klockmannite CuSe (space group P63/mmc) (+2.4% uniaxial strain along [0001]) was studied in PET-OMat-S (machine-learned potential), where its volume equals 20.8 Å3/atom. Experiment gives unstrained CuSe (P63/mmc) a volume of 19.31 Å³/atom (diffraction).
Within PBEsol+D3(BJ), AuAlAsBr (space group R3m) is found to have a volume of 24.5 Å3/atom.
Within LDA, cubic ScPb$_2$TaO$_6$ (space group Fm-3m) is found to have a volume of 13.0 Å3/atom.
Within GGA-PBEsol, stishovite (SiO$_2$) is found to have a volume of 8.0 Å3/atom. Measurements on it find a volume of 7.75 Å³/atom (diffraction).
In3AlP3Bi (space group Amm2) was studied in PET-OMat-S (machine-learned potential) (remark: doubtful: it relaxed to a cell whose proportions differ from the given one's by over 8%), where its volume equals 24.7 Å3/atom.
Within LAK, AuInSbCl (space group R3m) (at 1.5 GPa) is found to have a volume of 28.2 Å3/atom.
Within PET-OMAD-S (machine-learned potential), trigonal Sc$_4$Mn$_7$Al (space group P-3m1) (-2% uniaxial strain along [11-20]) is found to have a volume of 13.7 Å3/atom.
trigonal Co$_2$PCl (space group P3m1) was studied in GGA-PBEsol, where its volume equals 14.0 Å3/atom.
Rh was studied in GGA-PBE, where its volume equals 14.0 Å3/atom. Experiment gives it a volume of 13.75 Å³/atom (diffraction).
trigonal SnBi$_4$Te$_7$ (space group P-3m1) (+1.5% biaxial strain in the (0001) plane) was studied in LDA, where its volume equals 33.1 Å3/atom.
In3ScAl2N6 (space group P31m) (-1.6% uniaxial strain along [11-20]) was studied in GGA-PBE, where its volume equals 13.8 Å3/atom.
Within r²SCAN, Ca4SnPbO8 (space group P2/m) (-3% biaxial strain in the (100) plane) is found to have a volume of 12.9 Å3/atom.
CsCl-type LaHg was studied in r²SCAN, where its volume equals 29.9 Å3/atom. Measurements on LaHg (Pm-3m) find a volume of 28.85 Å³/atom (diffraction).
cubic PbTiO$_3$ was studied in GGA-PBEsol, where its volume equals 12.1 Å3/atom. Measurements on PbTiO3 (P4mm) find a volume of 12.67 Å³/atom (158 K, diffraction).
Within GGA-PBEsol, hexagonal Zr$_4$Al$_3$C$_6$ (space group P6$_3$/mmc) (+1% uniaxial strain along [11-20]) is found to have a volume of 12.2 Å3/atom.
Within PET-MAD-S 1.6 (machine-learned potential), monoclinic Na$_2$In$_2$GeS$_6$ (space group Cc) (+1.6% uniaxial strain along [001]) is found to have a volume of 25.8 Å3/atom. In experiments on unstrained Na2In2GeS6 (Cc), the volume is 25.07 Å³/atom (293 K, diffraction).
Within PET-OMat-S (machine-learned potential), monoclinic BaBiO$_3$ (space group C2/m) is found to have a volume of 17.2 Å3/atom. In the lab, it shows a volume of 16.51 Å³/atom (diffraction).
cubic Co (space group I-43m) was studied in LDA, where its volume equals 10.2 Å3/atom. When Co (Fm-3m) is measured, the volume is 11.13 Å³/atom (diffraction).
NaFeAsO4 (space group Pnma) was studied in GGA-PBE (remark: not the ground state), where its volume equals 12.7 Å3/atom.
trigonal SnPtSe$_4$ (space group P-3m1) was studied in PBE+D3(BJ) (remark: doubtful: it relaxed to a cell whose proportions differ from the given one's by over 8%), where its volume equals 22.5 Å3/atom.
Within PET-MAD-S 1.6 (machine-learned potential), monoclinic Cu$_6$Sn$_5$ (-1% biaxial strain in the (001) plane) is found to have a volume of 17.5 Å3/atom. Measurements on unstrained Cu6Sn5 (C2/c) find a volume of 17.78 Å³/atom (diffraction).
Within PBE+U, CoCrSbO6 (space group P42nm) is found to have a volume of 10.7 Å3/atom.
tetragonal BaFe$_2$TiO$_6$ (space group P4/mmm) was studied in PET-OMat-S (machine-learned potential), where its volume equals 11.9 Å3/atom.
monoclinic Mg$_2$GeSnO$_6$ (space group Cc) was studied in r²SCAN, where its volume equals 12.7 Å3/atom.
trigonal Cr$_5$P$_4$I$_4$ (space group P3m1) (+1% biaxial strain in the (0001) plane) was studied in SevenNet-l3i5 (machine-learned potential), where its volume equals 24.4 Å3/atom.
Within GGA-PBE, orthorhombic GeF$_2$ (space group Pnma) is found to have a volume of 16.9 Å3/atom. Measurements on GeF2 (P212121) find a volume of 16.73 Å³/atom (diffraction).
Within GGA-PBEsol, orthorhombic Bi$_2$WO$_6$ (space group Cmce) is found to have a volume of 13.4 Å3/atom. Experiment gives Bi2WO6 (Pca21) a volume of 13.53 Å³/atom (296 K, diffraction).
cubic BaPtGe (space group P2$_1$3) was studied in PET-OMat-S (machine-learned potential), where its volume equals 27.0 Å3/atom. In the lab, it shows a volume of 25.59 Å³/atom (diffraction).
Within LDA, orthorhombic NbNBr (space group Pmn2$_1$) is found to have a volume of 19.9 Å3/atom.
trigonal CuAl$_3$ (space group P-3m1) was studied in EAM (force field), where its volume equals 15.7 Å3/atom.
Within GGA-PBE, rhombohedral HfCoGe$_2$Si$_2$ (space group R3m) (-1% biaxial strain in the (11-20) plane) is found to have a volume of 16.2 Å3/atom.
Within rigid-ion Morse (force field), monoclinic ordered Sn$_{0.25}$Ge$_{0.75}$O$_2$ (space group C2/m) is found to have a volume of 10.0 Å3/atom.